Calculated properties

Li<sub>2</sub>ZrTeO<sub>6</sub> (#146), neutral Zr<sub>Te</sub> center, 40-atom cell
functional: WC
net spin moment of the cell: 2 μB
largest spin moment on one atom: 0.203 μB

(0001)-oriented hexagonal lanthanum(III) chloride surface, 8.8 Å film
functional: HSE06
calculated smallest direct gap: 5.831 eV
measured: bulk LaCl3 (P63/m): band gap 7.0 eV

InSb (indium(III) antimonide), film, in (110) orientation,, about 9 Å thick
functional: r2SCAN+D3(BJ)
calculated smallest direct gap: 0.986 eV

rhombohedral antimony (#166), neutral H<sub>i</sub> center, 32-atom cell
functional: LDA
remark: doubtful
density of states within about 0.4 eV of the Fermi level: 0.262 states/eV per atom